First-principles data

triclinic Ca6AlGa3As8 (space group P1) was studied in GW (G0W0@r2SCAN), where its theoretical E_gap equals 1.62 eV.
Within PET-OMat-S (machine-learned potential), tetragonal Sc3Pt2Zn (space group P4/mmm) is found to have a V/N of 18.3 Å^3/atom.
Within SevenNet-0+D3(BJ) (machine-learned potential), NaTaOCl4 (space group C2) is found to have a formation energy per atom of -1.93 eV per atom.
tetragonal SnSi11 (space group P-4m2) was studied in PBEsol, where its bulk modulus K equals 87 GPa.
Within r2SCAN, LaNiRuSn2 (space group I-4m2) is found to have a density of states N(E) averaged over approximately EF ± 0.2 eV of 0.726 states/eV per atom, a directionally averaged bare plasma frequency of 3.619 eV, an unscreened plasma energy in the basal plane of 3.093 eV, a Drude plasma frequency for light polarized along c of 4.489 eV, a direction-averaged ρλ of 16.06 10⁻¹⁶ Ω m² and a product of resistivity and electron mean free path in the ab plane of 19.46 10⁻¹⁶ Ω m².
Within r2SCAN, hexagonal Mg3Y3IrSi2 (space group P-62m) is found to have a ρph(300 K) in the ab plane of 36.08 uOhm cm, a 300 K lattice-scattering resistivity along c of 50.24 uOhm cm, an electron-phonon coupling constant λ of 0.285 and a mean free path of electrons at 300 K of 7.092 nm.
Within r2SCAN, monoclinic TlNaTeBr4Cl2 (space group C2) (on the lattice of KNaTeBr4Cl2) is found to have a theoretical Eg (direct) of 2.629 eV.
Within r2SCAN, trigonal AlSiCN (space group P3m1) (-1.5% biaxial strain in the (11-20) plane) is found to have an a-axis length of 3.060 Å, a c lattice constant of 4.944 Å, a ρ of 3.322 g/cm3, a ⟨dNN⟩ of 1.829 Å, a shortest bond length from Si to its first coordination sphere of 1.793 Å and a longest center-to-vertex distance in the Si coordination polyhedron of 1.862 Å.
Within r2SCAN, orthorhombic Ga3PAsSb (space group C222) is found to have a theoretical Eg (direct) of 0.643 eV.
In5P2As3 (space group I-4m2) was studied in r2SCAN+D3(BJ), where its V/N equals 27.0 Å^3/atom.
TaIrGe (space group F-43m) (-2% biaxial strain in the (110) plane) was studied in rSCAN, where its V/N equals 17.4 Å^3/atom.
Within LDA+SOC, zinc-blende ZnTe is found to have a theoretical Eg (direct) of 0.999 eV. As measured, it has a band gap of 2.26 eV.